DFT results

Q: What does TASK give for Cs2FCl (R-3m) (remark: doubtful)?
A: The hole effective mass (harmonic mean over directions) is 3.685 mₑ.

Q: What does PET-OMat-S (machine-learned potential) give for ordered In₀.₆Al₀.₄P₀.₂Sb₀.₈ (R3m, No. 160) (biaxially strained by +2% in the (0001) plane)?
A: The E(ε) − E(0) is 7.093 meV per atom and the average in-plane stress (σxx + σyy)/2 (tensile > 0) is 1.742 GPa.

Q: What does r2SCAN meta-GGA give for Mg₂SrO₃ (Immm, No. 71) (remark: without LO-TO splitting)?
A: The ω_max(Γ) is 568 cm^-1.

Task: estimate the DFT (PBEsol) result for HfTiN2O (I4mm) (+1.6% biaxial strain in the (110) plane) (remark: doubtful).
Answer: ⟨ε∞⟩ 7.388 and mean long-wavelength refractive index 2.718

Q: What does DFT (PBEsol) give for PbSi₉ (Imm2, No. 44)?
A: The Debye temperature ΘD from the average sound velocity is 442.5 K.

Task: estimate the PET-OMat-S (machine-learned potential) result for Cu₂BaGeS₃Se (P1, No. 1) (biaxially strained by -1% in the (100) plane) (remark: doubtful: this method may have relaxed the cell to another structure than the given one).
Answer: softest optical mode frequency at q = 0 (negative if unstable) 26.95 cm^-1

Task: estimate the r2SCAN meta-GGA result for TaAs (R3m).
Answer: DOS near EF (about ±0.2 eV) 0.432 states/eV per atom, mean carrier speed at the Fermi energy 3.294 10⁵ m/s, unscreened plasma energy averaged over polarisation directions 3.308 eV, Drude plasma frequency for light polarized in the basal plane 3.763 eV, c-axis Drude plasma frequency 2.124 eV and ρ0λ averaged over transport directions 19.40 10⁻¹⁶ Ω m²

When unstrained Ag2O3 (Fdd2) is measured, the volume is 12.36 Å³/atom (diffraction).
Task: estimate the r2SCAN0 result for Ag2O3 (Fdd2) (-1% biaxial strain in the (100) plane).
Answer: volume per atom 12.1 A^3/atom

Q: What does r2SCAN meta-GGA give for Sc₃K₃SeS₂Te₃ (Cm, No. 8)?
A: The hole effective mass (harmonic mean over directions) is 0.372 mₑ, the maximum phonon frequency at Γ (simulation cell) is 282.6 cm^-1 and the energy of mixing ΔE_mix (reference states: KScSeTe and KScSTe, both in space group R3m) is 0.823 meV per atom.

Q: What does DFT (PBEsol) give for Mg2Y3Al (P-3m1)?
A: The resistivity ρ at 300 K is 53.7 uOhm cm.

Task: estimate the r2SCAN meta-GGA result for Pt₂RhTa₃ (P4/mmm, No. 123).
Answer: calculated Eg 0.00 eV

Q: What does PET-OMat-S (machine-learned potential) give for Ni₆Ge₂Si (P-62m, No. 189)?
A: The ΔHf is -0.39 eV atom⁻¹.